[HSE06] La2Ni2SnSiAs2 (space group P4mm): near-Fermi-level density of states (DOS, window half-width ≈ 0.2 eV) = 0.451 states/eV per atom
[PBE0@PBE] ordered Sn0.125Si0.875 (space group P-4m2): computed VBM–CBM gap = 1.41 eV
[r2SCAN] PtPbH6 (space group R-3m): hole conductivity effective mass (directional harmonic mean) = 1.147 m_e
[HSE06] Sn2SeSO10 (space group C2), pressure: 1.5 GPa: cell parameter a = 6.965 Å, lattice parameter b = 8.476 Å, cell length c = 7.105 Å, theoretical density = 4.439 g/cm^3, mean nearest-neighbour distance = 1.653 Å, shortest center-to-vertex distance in the O coordination polyhedron = 1.462 Å
[PBEsol] Sr3NiN2O (space group P4/mmm), (001) biaxial strain, ε = +0.75%: largest local magnetic moment (spin contribution) = 0.931 μB, strain energy = 0.938 meV atom⁻¹, average of the two in-plane principal stresses (tension taken as positive) = 1.244 GPa
[PET-OMat-S (machine-learned potential)] PdCoPt2 (space group P4/mmm): isotropic shear modulus μ (Hill approximation) = 74.07 GPa, Hill-averaged Young's modulus = 197.3 GPa, C11 = 263.3 GPa, C12 = 173.9 GPa, C13 = 157.9 GPa, C33 = 259.4 GPa
[r2SCAN] TaCo2Al (space group Fm-3m), (110) biaxial strain, ε = +1%: near-Fermi-level density of states (DOS, window half-width ≈ 0.2 eV) = 0.202 states/eV per atom, average v_F = 4.883 10⁵ m/s, spin polarization around the Fermi energy = 100 %, largest local magnetic moment (spin contribution) = 1.163 μB [experiment: unstrained TaCo2Al (Fm-3m): ordered moment = 0.75 μB (for Co)]
[r2SCAN] Cd6SnS3Se4 (space group Cm), -2% biaxial strain in the (001) plane: near-Fermi-level density of states (DOS, window half-width ≈ 0.4 eV) = 0.049 states/eV per atom, strain energy = 7.303 meV atom⁻¹, average of the two in-plane principal stresses (tension taken as positive) = -2.495 GPa
[rev-vdW-DF2] Ti2VS3Se3 (space group Cm), lattice fixed to that of Mo2VS3Se3: near-Fermi-level density of states (DOS, window half-width ≈ 0.2 eV) = 0.542 states/eV per atom, spin polarization around the Fermi energy = 36.59 %, largest local magnetic moment (spin contribution) = 0.688 μB
[PBEsol] Hg3HfSe2Br6 (space group P21/c): CBM effective mass = 0.41 m_e
[PBEsol] AuAlTeSe (space group P4mm): heat of formation = -0.23 eV/atom
[LDA] Sn3GeSi8 (space group Cm), uniaxial strain ∥ [001]: -2.25%: volume per atom = 24.0 Å3/atom